HSE06@PBE gives Cd2Zn2Se3S (Fmm2, no. 42) a calculated band gap of 1.84 eV. r2SCAN predicts that a (110) film of RuTi (about 9 Å thick, with Ta for the outermost Ti) has a calculated band gap of 0.00 eV. HSE06@PBE predicts that Ga2Al3Sb5 (Cm) has a calculated band gap of 1.19 eV. HSE06@PBE predicts that Cs3RbO2 (Pn-3m, no. 224) has a calculated band gap of 3.09 eV. PBEsol predicts that the (100) surface plane of Zr3Ta2C5 (R-3m, no. 166) (11.2 Å thick) has a calculated band gap of 0.00 eV. r2SCAN predicts that the (100) surface plane of AlGaN2 (P-4m2, no. 115) (7.9 Å thick) has a calculated band gap of 2.25 eV. GW (G0W0 from PBE) predicts that SnGeSi10 (Pm, no. 6) has a calculated band gap of 0.70 eV. HSE06@PBE gives a (0001) thin film of SiO2 (~7 Å thick, outermost O replaced by Se) a calculated band gap of 3.45 eV. GW (G0W0 from PBE) gives MgZn2CdO4 (Pm, no. 6) a calculated band gap of 1.95 eV. AM05 gives Cd2TiSnO6 (R3) a calculated band gap of 2.14 eV. PBE gives the (11-20) surface plane of CdHgTe2 (P3m1, no. 156) (4.7 Å thick) a calculated band gap of 1.87 eV. HSE06@PBE predicts that the (010) surface plane of Ga5As4Sb (Cm, no. 8) (6.1 Å thick) has a calculated band gap of 0.71 eV. HSE03 predicts that a (100) thin film of Li2VAlO4 (roughly 10 angstroms thick, using the ordered phase's crystallographic axes) has a calculated band gap of 2.65 eV. PBEsol gives the (11-20) surface plane of Zn5S3Se2 (R3m, no. 160) (7.7 Å thick) a calculated band gap of 2.38 eV. r2SCAN+rVV10 gives a sheet of HfTiS2Se2 (Pm) (1 layer) a calculated band gap of 0.20 eV. PBEsol gives O3-NaScO2 a calculated band gap of 4.04 eV. PBE+D3 gives a nanosheet of Sb4Se5S a calculated band gap of 0.99 eV. HSE06@PBE gives Li2NbBiO6 (R-3, no. 148) a calculated band gap of 2.99 eV. HSE06@PBE predicts that a (11-20) thin film of CdZnTe2 (slab thickness ca. 9 Å, Miller indices {110} in the underlying cubic lattice, Se substitution at the outermost Te positions) has a calculated band gap of 2.19 eV. In experiments on GeSe (Pnma), the band gap is 1.26 eV (nanostructure, 4 layers, diffuse reflectance). PBE0@PBE predicts that a sheet of α-GeSe (Pnma) (3 layers) has a calculated band gap of 2.11 eV. In experiments on bulk LaAuSb2 (P4/nmm), the band gap is 0 eV (a metal, no gap). LDA gives the (100) surface of LaAuSb2 (P4/nmm) (6.6 Å film) a calculated band gap of 0.00 eV. Measurements on LaSO (Cmce) find an optical gap of 2.56 eV (the onset of absorption within the sulphur pairs, at an unstated temperature, by diffuse reflectance, on a powder). HSE06@PBE gives the (110) surface plane of LaSO (Cmce, no. 64) (10.7 Å thick) a calculated band gap of 2.89 eV. PBEsol gives RhPtAl2 (P4/mmm, no. 123) a calculated band gap of 0.00 eV. Measurements on AlH3 (R-3c) find an optical gap of 3.72 eV (powder, UV-vis diffuse reflectance absorption edge). HSE06@PBE gives γ-AlH3 a calculated band gap of 4.23 eV. When LaGaO3 (orthorhombic perovskite, Pnma) is measured, the band gap is 4.4 eV. PBE+D3 predicts that rhombohedral LaGaO3 (R-3c, no. 167) has a calculated band gap of 3.77 eV. PBE gives the (100) surface plane of Zr3Ga2 (P4/mbm, no. 127) (14.5 Å thick) a calculated band gap of 0.00 eV. In experiments on LiInSe2 (Pna21), the band gap is 2.83 eV (298 K). optB88-vdW gives LiInSe2 (R3m, no. 160) (remark: doubtful: the gap is so narrow that the bands may be crossed or inverted) a calculated band gap of 0.12 eV. PBE gives SrCaSTe (R3m, no. 160) a calculated band gap of 1.53 eV. GLLB-SC gives MoSeTe (C2/m) a calculated band gap of 1.01 eV. In experiments on bulk PbBr2 (Pnma), the band gap is 4.23 eV (from exciton spectrum). LAK gives a nanosheet of PbBr2 (Cmce, no. 64) (3L) a calculated band gap of 3.16 eV. PBE+D3(BJ) gives a (0001) thin film of CO2 (~8 Å thick, outermost O replaced by Se) a calculated band gap of 1.51 eV. HSE06@PBE predicts that a (001) thin film of HfO2 (thickness ≈ 13 Å) has a calculated band gap of 5.38 eV.